cubic double perovskite strontium nickel tungstate
functional: r2SCAN
ρ: 6.937 g/cm3
mean nearest-neighbour (NN) spacing: 2.104 angstrom
lattice parameter a: 7.894 angstrom
average distance from the Ni site to its 6 nearest neighbors: 2.028 angstrom
observed: Sr2NiWO6 (tetragonal double perovskite, I4/m): density = 6.97 g/cm³ (powder, nanostructure, 292 K, X-ray density, nanocrystalline, 49 nm crystallites, XRD Rietveld refinement)

InSbTe3, sheet
functional: PBEsol
remark: doubtful
work function φ: 5.02 eV

rhombohedral WTe$_2$ (tungsten telluride) in R3m
functional: GW (G0W0@PBE)
computed energy band gap: 1.12 eV
observed: WTe2 (1T' monolayer, Pmn21): band gap = 0.06 eV (monolayer, film, doped, ARPES)

MgZn4O5 in I-4m2, -0.75% uniaxial strain along [001]
functional: r2SCAN
atomic volume: 11.8 Å³ per atom

monoclinic ordered Hf$_{0.5}$Ti$_{0.5}$TaN$_2$ in P2/m
functional: SevenNet-l3i5 (machine-learned potential)
E$_{form}$: -1.37 eV atom⁻¹

TaNbSe8 in P422
functional: PBE
electronic DOS g(E$_F$): 0.251 states/eV per atom
polycrystalline shear modulus in the Voigt-Reuss-Hill approximation: 33.27 GPa
Hill-averaged Young's modulus: 80.92 GPa
C11: 103.8 GPa
C12: 24.45 GPa
C13: 11.14 GPa

hexagonal Y$_2$STe$_2$ in P$\bar{6}$m2
functional: MACE-MPA-0 (machine-learned potential)
C44: 8.94 GPa
ν$_{VRH}$: 0.341
aggregate compressional wave velocity V$_P$: 3.848 km/s
transverse sound velocity v$_t$ of the polycrystalline aggregate: 1.890 km/s
θ$_D$^el: 193.5 K

Sn$_2$Sc$_2$S$_5$, sheet
functional: r2SCAN
computed energy band gap: 0.32 eV